Computed values

In experiments on TaFeSb (F-43m), the thermal conductivity is 8.8 W/(m K) (polycrystal, 295 K, laser flash). half-Heusler TaFeSb (F-43m) (temperature: 300) was studied in Boltzmann equation in r2SCAN, where its r2SCAN direction-averaged lattice thermal conductivity κL at 300 K equals 31.4 W/(m K).
monoclinic P4S5 (tetraphosphorus pentasulfide) (P2_1/m) was studied in r2SCAN+rVV10, where its magnetization M equals 0.0 μ_B/atom.
Within r2SCAN+rVV10, tetragonal YReC (P4_2/mmc) is found to have a magnetization M of 0.0 μ_B/atom.
rhombohedral Mg2ScTaO6 (R3) was studied in r2SCAN+rVV10, where its enthalpy of formation equals -3.3 eV per atom.
tetragonal Na2Nb2O5F2 (I4_1md) was studied in DFT-r2SCAN, where its magnetization M equals 0.0 μ_B/atom.
Within DFT-r2SCAN, rhombohedral La2OsAl3 (R-3m) is found to have a mean atomic volume of 21 Å³ per atom.
rhombohedral RaHgO2 (R-3m) was studied in G0W0 with spin-orbit coupling, where its calculated Eg equals 4.2 eV.
orthorhombic GeSi2C3 (Cmc2_1) was studied in DFT-HSE06, where its calculated direct band gap equals 3.24 eV.
GeCN2 (P2/c) was studied in DFT-r2SCAN, where its mean atomic volume equals 17 Å³ per atom.
Within DFT-r2SCAN, trigonal HgAs2O6 (P-31m) is found to have a ρ of 7.16 g/cc, an energy relative to competing phases of -55 meV atom⁻¹ and an atomization energy per atom of 3.72 eV per atom.
K2Nb2Si3O12 (P-6) was studied in DFT-r2SCAN (remark: without LO-TO splitting), where its highest-frequency Γ mode without LO–TO splitting equals 1060 cm⁻¹.
cubic DyRh2In (Fm-3m) was studied in a learned potential, quasi-harmonic to first order, on a structure that the potential relaxed and DFT didn't, where its αc (300 K, MLIP) equals 10.5 ppm/°C.
Within DFT-HSE06, orthorhombic AcGaO3 (Cmcm) is found to have a mean atomic volume of 16 Å³ per atom.
rhombohedral NaCaTa2N4 (R-3m) was studied in r2SCAN+rVV10, where its smallest eigenvalue of the plasma frequency tensor equals 1.92 eV, its integrated solar absorptance A_sol of an optically flat surface equals 59 %, its LSPR quality factor −ε′/ε″ (λ = 1550 nm) equals 2.91, its reflectance (1550 nm) equals 88 %, its visible light transmittance of a film 10 nm thick equals 79 % and its variation of reflectance R with polarisation at 1550 nm equals 11 points.
As measured, Ni2CuSn (Fm-3m) has a volume of 13.05 Å³/atom (diffraction). Within DFT-r2SCAN, cubic Ni2CuSn (Fm-3m) is found to have a mean atomic volume of 13 Å³ per atom.
Within r2SCAN+rVV10, BaTh2Sb4Te2 (I4/mmm) is found to have an enthalpy of formation of -1.1 eV per atom.
Within DFT-r2SCAN, CsNaSe (P63/mmc) is found to have a ρ of 3.63 g/cc and an atomization energy per atom of 2.68 eV per atom.
trigonal SrZn2As2 (P-3m1) (temperature: 300, grain: 50) was studied in DFT-r2SCAN, where its κL along the highest-κ direction at 300 K (r2SCAN, BTE) equals 5.87 W/(m K), its r2SCAN BTE phonon thermal conductivity κph in the direction of poorest heat conduction at 300 K equals 3.29 W/(m K), its r2SCAN Boltzmann-transport lattice thermal conductivity anisotropy (highest/lowest direction) at 300 K equals 1.78, its Tr(κL)/3 of the isotopically pure material at 300 K (BTE, r2SCAN functional) equals 5.05 W/(m K), its r2SCAN BTE mode-averaged phonon linewidth normalized by frequency at 300 K equals 2.1 % and its Λ at κ_cum/κL = 0.5 (r2SCAN phonon BTE, 300 K) equals 46.2 nm.
orthorhombic PtZnSi (Pnma) was studied in DFT-r2SCAN, where its enthalpy of formation equals -0.3 eV per atom.
trigonal Li5AgBr6 (P3m1) was studied in r2SCAN+rVV10, where its quadrupole coupling constant CQ of ⁷Li equals 0.014 MHz.
Within r2SCAN, of the electrons alone, at long wavelengths, hexagonal CsTaB2O6 (P-62m) is found to have a refr. index of 1.810 and a birefringence magnitude of 0.050.
tetragonal BaCd2Ge2 (I4/mmm) was studied in isotropic Eliashberg theory in r2SCAN, where its isotropic Eliashberg Tc (r2SCAN) equals 0.1 K.
Within r2SCAN, of the electrons alone, at long wavelengths, RhReAs2Te2 (Pc) is found to have a birefringence magnitude of 0.466 and a refr. index of 4.751.
cubic In3VSe4 (I-43m) was studied in r2SCAN, averaged at 300 K, where its average hole effective mass equals 2.017 m_e.